{"compound": "Rb2CaSiO4", "space_group": "Pmn21", "method": "DFT-PBEsol", "formation enthalpy [eV atom⁻¹]": -2.53}
{"compound": "K4OBr2", "space_group": "C2/m", "method": "r2SCAN, at 300 K with vibrations", "vibrationally corrected r²SCAN volume at 300 K [A^3/atom]": 30.61, "experiment": "K4OBr2 (I4/mmm): volume 31.25 Å³/atom (diffraction)"}
{"compound": "NaRh2O3(OH)", "space_group": "P21/m", "method": "DFT-r2SCAN", "volume per atom [A^3/atom]": 10.0}
{"compound": "gallium antimonate", "space_group": "P-42_1m", "method": "DFT-r2SCAN", "conduction-band effective mass [m₀]": 0.26}